## Cs$_{5}$HF$_{4}$(110) surface in I4/m, #87, d$_{slab}$ = 6.7 Å
PBEsol results
calculated smallest direct gap: 3.110 eV

## AgNCO in P2$_{1}$/m, #11, Ge substituting for Ag, 1-in-8 replacement
DD-r2SCANH results
calculated gap between filled and empty levels: 2.308 eV
net spin moment of the cell: 1 μB
largest spin moment on one atom: 0.152 μB

## SrRbCsSe$_{2}$O$_{8}$ in R3m, #160
MACE-MPA-0 (machine-learned potential) results
remark: doubtful: the cell and its end members may not have kept one structure
energy of mixing from Rb2SrSe2O8 and Cs2SrSe2O8 in the R-3m structure: 3.184 meV/atom

## Cr2Ag2SbS6 in C2/m, (010) surface, 10.7 Å film
HSE06 results
electron affinity: 4.34 eV

## CuPt$_{6}$Co$_{5}$ in Cmmm, #65
EAM (force field) results
shear modulus (Hill average): 64.25 GPa
Young's modulus (Hill average): 176.3 GPa
Poisson's ratio (Hill average): 0.372
longitudinal speed of sound in a polycrystal: 4.376 km/s
transverse speed of sound in a polycrystal: 1.977 km/s
elastic Debye temperature: 283.2 K

## BiTa$_{3}$K$_{4}$O$_{12}$ in Im$\bar{3}$m, #229, Ti substituting for Ta, 1-in-6 replacement
r2SCAN results
substitution energy: 2.56 eV

## tetragonal PdS, Mo substituting for Pd (site 3 of 3), 1-in-16 replacement
LDA results
remark: doubtful: the moment doesn't fit the electron count, so bands are partly filled on this k-mesh
net spin moment of the cell: 3.199 μB
largest spin moment on one atom: 2.192 μB

## monoclinic GaTe in C2/m, Hg substituting for Ga (site 1 of 3), 8.33% Hg
HSE06+D3(BJ) results
calculated widest gap near the Fermi level: 1.218 eV
calculated gap between filled and empty levels: 0.000 eV
experiment: undoped GaTe (layered, C2/m): band gap = 1.66 eV (300 K)

## Cu$_{5}$PtNi$_{5}$W in Cm, #8
PBEsol results
remark: doubtful: the average over energy may be far from the value at the Fermi level itself, and can even change the other way
density of states within about 0.4 eV of the Fermi level: 0.618 states/eV per atom

## AlGa$_{2}$Sr(001) surface in Pnma, #62, d$_{slab}$ = 17.2 Å
WC results
work function: 3.20 eV

## PdScY in Pnma, #62
PBEsol results
formation energy: -0.65 eV per atom

## La$_{3}$PSe$_{2}$ in C2/m, #12
HSE12s results
density of states within about 0.4 eV of the Fermi level: 0.373 states/eV per atom

## Zn$_{4}$ZrHf(100) surface in Immm, #71, d$_{slab}$ = 8.5 Å
HISS results
calculated band gap: 0.00 eV

## Mo5WIr4Ni2 in Cm
r2SCAN results
volume: 14.3 Å³ per atom

## Sr7In3O2 in P2/m
r2SCAN+SOC results
density of states within about 0.4 eV of the Fermi level: 0.414 states/eV per atom

## mitrofanovite Pt$_{3}$Te$_{4}$ in R$\bar{3}$m, #166
r2SCAN results
remark: doubtful: two programs disagree under PBEsol
formation energy: -0.43 eV per atom

## Al$_{5}$InSb$_{2}$As$_{4}$ in Pm, #6
TPSS results
remark: doubtful: it includes the strain energy of another functional's geometry
formation energy: -0.29 eV per atom

## IrRuMgGe in F$\bar{4}$3m, #216, Sn substituting for Mg, 1-in-8 replacement
TM results
density of states within about 0.4 eV of the Fermi level: 0.289 states/eV per atom

## ZrScSr$_{2}$O$_{6}$ in C2/m, #12
r2SCAN results
density of states within about 0.4 eV of the Fermi level: 0.861 states/eV per atom

## Bi$_{3}$Sn$_{4}$In$_{4}$Sb in P$\bar{4}$3m, #215
PET-OMat-S (machine-learned potential) results
formation energy: 0.11 eV per atom

## Cu$_{5}$Co$_{2}$(11$\bar{2}$0) surface in R$\bar{3}$m, #166, d$_{slab}$ = 3.7 Å
PBEsol results
largest spin moment on one atom: 1.894 μB

## Al$_{2}$GaP$_{3}$(10$\bar{1}$0) surface in P31m, #157, d$_{slab}$ = 5.8 Å
r2SCAN+D3(BJ)-ATM results
surface energy: 1.05 J/m²

## CdPbSe$_{2}$ in R3m, #160, Sb substituting for Se (3-fold site), 1-in-14 replacement
HSE06 results
calculated widest gap near the Fermi level: 0.426 eV
calculated gap between filled and empty levels: 0.117 eV
net spin moment of the cell: 1 μB
largest spin moment on one atom: 0.344 μB

## Bi$_{2}$BaO$_{6}$ in P$\bar{3}$1m, #162
HSE06 results
lattice constant a: 5.577 Å
lattice constant c: 5.785 Å
density: 6.941 g/cm³
mean distance to the nearest neighbour: 2.168 Å
shortest distance between two atoms: 2.098 Å
experiment: a = 5.576, c = 5.785 Å (powder, diffraction)